Calculated properties

We ran PBEsol on Nb6WAl [Cmmm, No. 65] and found that its bulk resistivity at room temperature is 28.2 μΩ-cm. When NiPtAl2 [Fm-3m] is calculated with PBEsol, the bulk resistivity at room temperature is 10.1 μΩ-cm. We ran PBEsol on ZrIr2Ni [P4/mmm, No. 123] and found that its bulk resistivity at room temperature is 12.1 μΩ-cm. When PtNiSi [P3m1, No. 156] (uniaxial [1-100] strain of +3.6%, laterally clamped) is calculated with r2SCAN, the bulk resistivity at room temperature is 11.3 μΩ-cm. Experimentally, unstrained PtNiSi (P-62m) has a resistivity of 273 μΩ cm (polycrystal, 300 K, four-probe). We ran r2SCAN on TiPd2Cu [I4/mmm] (on the lattice of HfPd2Cu) and found that its bulk resistivity at room temperature is 16.1 μΩ-cm. We ran PBEsol on ordered Ge0.5Si0.5HfSb [P-4m2, No. 115] (in the unit cell of GeNb2SiSb2) and found that its bulk resistivity at room temperature is 14.4 μΩ-cm. When SrZn2 [Imma, No. 74] (in the unit cell of SrAl2) is calculated with r2SCAN, the bulk resistivity at room temperature is 68.8 μΩ-cm. We ran r2SCAN on SrPt2As2 [I4/mmm] and found that its bulk resistivity at room temperature is 28.0 μΩ-cm. We ran PBEsol on YSc2Ni3 [P4/mmm, No. 123] (in the unit cell of YSc2Pd3) and found that its bulk resistivity at room temperature is 21.1 μΩ-cm. When Zr4RuRh [P4/mmm, No. 123] is calculated with r2SCAN, the bulk resistivity at room temperature is 30.1 μΩ-cm. When Mo2BP [P63/mmc, No. 194] is calculated with r2SCAN, the bulk resistivity at room temperature is 38.1 μΩ-cm. We ran r2SCAN on Y3InN [Pm-3m, No. 221] and found that its bulk resistivity at room temperature is 24.9 μΩ-cm. When Ti3Cu4Ga2 [P-62m, No. 189] is calculated with r2SCAN, the bulk resistivity at room temperature is 48.5 μΩ-cm. When HfTaAl [Ima2, No. 46] is calculated with r2SCAN, the bulk resistivity at room temperature is 59.6 μΩ-cm. When white tin (Sn) (-1.2% isotropic strain within the (100) plane) is calculated with r2SCAN, the bulk resistivity at room temperature is 9.9 μΩ-cm. Experiment gives unstrained Sn (β, I41/amd) a resistivity of 12 μΩ cm (293.15 K). When ZrNiSn [P63mc, No. 186] (in the unit cell of ZrPdSn) is calculated with PBEsol (remark: doubtful), the bulk resistivity at room temperature is 44.8 μΩ-cm. We ran r2SCAN on MgScB4 [Pmmm, No. 47] (superlattice, 1/1 stacking) and found that its bulk resistivity at room temperature is 10.0 μΩ-cm. When C40 VSi2 [P6422, No. 181] is calculated with PBEsol, the bulk resistivity at room temperature is 47.7 μΩ-cm. Experiment gives it a resistivity of 66 μΩ cm (hexagonal). When HfTaWMo [Pmmm, No. 47] is calculated with r2SCAN, the bulk resistivity at room temperature is 14.3 μΩ-cm. When BaCu2Ni [R3m, No. 160] (in the unit cell of BaIr2Ni) is calculated with PBEsol, the bulk resistivity at room temperature is 11.5 μΩ-cm. We ran r2SCAN on Zn6In2N [Fm-3m] and found that its bulk resistivity at room temperature is 21.9 μΩ-cm. We ran PBEsol on ZrVIr [Imma, No. 74] and found that its bulk resistivity at room temperature is 30.7 μΩ-cm. When La2AlSi [Pmc21] is calculated with PBEsol, the bulk resistivity at room temperature is 93.5 μΩ-cm. When TaVN [P-3m1, No. 164] is calculated with r2SCAN, the bulk resistivity at room temperature is 34.5 μΩ-cm. We ran PBEsol on CaYRh2 [Fm-3m, No. 225] and found that its bulk resistivity at room temperature is 4.2 μΩ-cm. When Pd2AgSn2 [P3m1, No. 156] is calculated with r2SCAN, the bulk resistivity at room temperature is 16.2 μΩ-cm. When SrPtCu [P-6m2] is calculated with PBEsol, the bulk resistivity at room temperature is 7.3 μΩ-cm. When CaHfNi2 [P4/mmm, No. 123] is calculated with r2SCAN, the bulk resistivity at room temperature is 13.6 μΩ-cm. When Ca2Pd2Ag [Immm, No. 71] is calculated with r2SCAN, the bulk resistivity at room temperature is 7.2 μΩ-cm. We ran PBEsol on MgNiP [P-6m2, No. 187] and found that its bulk resistivity at room temperature is 10.8 μΩ-cm. We ran PBEsol on LaAuAl [C2/m, No. 12] and found that its bulk resistivity at room temperature is 42.4 μΩ-cm. When Ta2WAl [P4/mmm, No. 123] is calculated with r2SCAN, the bulk resistivity at room temperature is 24.1 μΩ-cm.